Measurements on SiO2 (P3221) find a volume of 12.57 Å³/atom (diffraction). Within r2SCAN0, SiO2 (silicon dioxide) (Ia-3d, no. 230) is found to have an average volume per atom of 17.0 A^3/atom.
NiMnYGe2 (P4/nmm, no. 129) was studied in r2SCAN, where its ΔEf equals -0.66 eV per atom.